SevenNet-0+D3(BJ) (machine-learned potential) run on α-rhodium(III) oxide, +1.6% biaxial strain parallel to (0001), zero out-of-plane strain (remark: without LO-TO splitting) finished: top zone-centre optical mode = 487 cm-1
PBEsol run on Mg2CdCaS4 (Cm, #8) (remark: without LO-TO splitting) finished: top zone-centre optical mode = 336 cm-1
PBEsol run on SnGe2Te3 (P3m1, #156) (remark: without LO-TO splitting) finished: top zone-centre optical mode = 166 cm-1
RPBE run on Co2VSi (Fm-3m), on the lattice of Co2FeSi (remark: without LO-TO splitting) finished: top zone-centre optical mode = 314 cm-1
MACE-MPA-0 (machine-learned potential) run on rutile manganese(II) fluoride (remark: not the ground state; without LO-TO splitting) finished: top zone-centre optical mode = 364 cm-1 [measured: highest zone-centre phonon 476 cm⁻¹ (rutile, single crystal, 298 K, B2g, highest Raman-active mode; infrared modes not listed, Raman scattering)]
PET-OMat-S (machine-learned potential) run on scandium oxide (R-3c, #167), uniaxially strained by -1% along [1-100] (remark: without LO-TO splitting) finished: top zone-centre optical mode = 627 cm-1 [measured: unstrained Sc2O3 (Ia-3): highest zone-centre phonon 669 cm⁻¹ (powder, Raman)]
GFN1-xTB (tight binding) run on CuPt-ordered Ga0.5Al0.5As, uniaxially strained by +1.5% along [0001] (remark: without LO-TO splitting) finished: top zone-centre optical mode = 319 cm-1
non-SCC DFTB (tight binding) run on α-quartz silica, (0001) in-plane biaxial strain of +2% (remark: without LO-TO splitting) finished: top zone-centre optical mode = 1188 cm-1 [measured: unstrained SiO2 (P3221): highest zone-centre phonon 1157 cm⁻¹ (1.5 K, infrared reflectivity fit)]
LDA run on zincblende mercury telluride, uniaxially strained by -1.6% along [110] (remark: without LO-TO splitting) finished: top zone-centre optical mode = 121 cm-1 [measured: HgTe (zinc blende, F-43m): highest zone-centre phonon 116 cm⁻¹ (film, 1.5 K, resonant Raman scattering)]
PBE run on TiW (Pm-3m, #221) (remark: without LO-TO splitting) finished: top zone-centre optical mode = 238 cm-1
rigid-ion Morse (force field) run on anatase-type zirconia (I4_1/amd, #141) (remark: without LO-TO splitting) finished: top zone-centre optical mode = 885 cm-1 [measured: ZrO2 (monoclinic, P21/c): highest zone-centre phonon 753 cm⁻¹ (powder, Raman spectroscopy)]
LDA run on cubic gallium arsenide, (110) in-plane biaxial strain of -1.5% (remark: without LO-TO splitting) finished: top zone-centre optical mode = 282 cm-1 [measured: unstrained GaAs (F-43m): highest zone-centre phonon 269 cm⁻¹ (far-infrared ellipsometry)]
SevenNet-l3i5 (machine-learned potential) run on ZrGeO4 (P21/m) (remark: without LO-TO splitting) finished: top zone-centre optical mode = 831 cm-1 [measured: ZrGeO4 (I41/a): highest zone-centre phonon 802 cm⁻¹ (powder, Raman spectroscopy)]
PET-OMat-S (machine-learned potential) run on NiCuAl2 (P4/mmm, #123) (remark: without LO-TO splitting) finished: top zone-centre optical mode = 346 cm-1
rigid-ion Morse (force field) run on cassiterite (tin dioxide), +0.75% shear deformation between [100] and [001] (remark: without LO-TO splitting) finished: top zone-centre optical mode = 857 cm-1 [measured: unstrained SnO2 (rutile, P42/mnm): highest zone-centre phonon 777 cm⁻¹ (single crystal, B2g mode)]
rev-vdW-DF2 run on SnMoS4 (P-6m2, #187) (remark: without LO-TO splitting) finished: top zone-centre optical mode = 419 cm-1